DFT results

Mn2Fe3NiAs2 (Amm2) was studied in r²SCAN, where its volume equals 13.7 Å³ per atom.

Within r²SCAN+rVV10, Rb2TlIn2 (I4/mmm) is found to have a calculated least direct gap of 0.49 eV.

Within r²SCANh, orthorhombic PbF2 is found to have a calculated least direct gap of 5.76 eV, a density of 8.52 g/cm³ and an energy above competing phases of -196 meV/atom. Measurements on it find a density of 8.24 g/cm³ (α, orthorhombic). Measurements on PbF2 (cubic, Fm-3m) find a band gap of 5.0 eV.

YNi2 (P6/mmm) was studied in GGA-PBE, where its volume equals 17.4 Å³ per atom. Experimentally, YNi2 (Fd-3m) has a volume of 15.26 Å³/atom (diffraction).